First-principles data

- Ag$_2$HfCl$_6$ (space group P$\bar{3}$1m), atomically thin sheet, 1 layer: r²SCAN+D3(BJ) ionization energy 7.08 eV
- Ge$_2$Si (space group Cmc2$_1$), (110) surface, 11.8 Å film, hydrogen-capped: DFT-PBEsol ionization energy 4.42 eV
- Tl$_2$ZrBr$_6$, slab cut parallel to the (001) plane, about 12 Å thick (on the ordered crystal's own axes): TM ionization energy 6.53 eV
- GaAl$_4$As$_4$Sb (space group I$\bar{4}$m2), (100) surface, 8.2 Å film: DFT (r2SCAN) ionization energy 5.19 eV
- AgHg$_2$AlS$_4$ (space group I$\bar{4}$2m), (100) surface, 14.4 Å film: hybrid DFT (HSE06) ionization energy 6.98 eV
- RbZnP (space group P$\bar{6}$m2), (11$\bar{2}$0) surface, 10.1 Å film: DFT (r2SCAN) ionization energy 3.54 eV
- Tl$_2$HfSe$_3$ (space group P2$_1$/m), (010) surface, 5.9 Å film: EV93 ionization energy 4.90 eV
- calcium dioxide (space group Immm), (001) surface, 6.8 Å film: hybrid DFT (HSE06) ionization energy 4.60 eV
- CdHg2Te3 (space group Cc), (010) surface, 13.8 Å film: DFT (r2SCAN) ionization energy 5.16 eV
- zinc metatitanate (space group Cmc2$_1$), (010) surface, 13.7 Å film: DFT-PBEsol ionization energy 6.35 eV
- La$_2$FeAlO$_6$ (space group I4/m), (100) surface, 5.4 Å film: DFT-PBEsol (remark: not the ground state) ionization energy 4.35 eV
- GaAl$_4$N$_5$ (space group Immm), (001) surface, 7.2 Å film: hybrid DFT (HSE06) ionization energy 5.15 eV
- RbSr$_2$TaO$_5$ (space group Immm), (100) surface, 8.0 Å film: DFT-PBEsol ionization energy 3.64 eV
- monoclinic zinc molybdenum oxide, (001) surface, 4.9 Å film: hybrid DFT (HSE06) ionization energy 8.92 eV
- germanium(II) selenide (space group Imm2), (010) surface, 15.8 Å film: DFT (r2SCAN) ionization energy 5.31 eV [measured: GeSe (orthorhombic layered, Pnma): ionisation energy 5.48 eV (XPS)]
- SbAsO$_3$, neutral antisite arsenic on the antimony sublattice in a sheet, 30-atom cell: r²SCAN+D3(BJ)-ATM (remark: doubtful) ionization energy 6.30 eV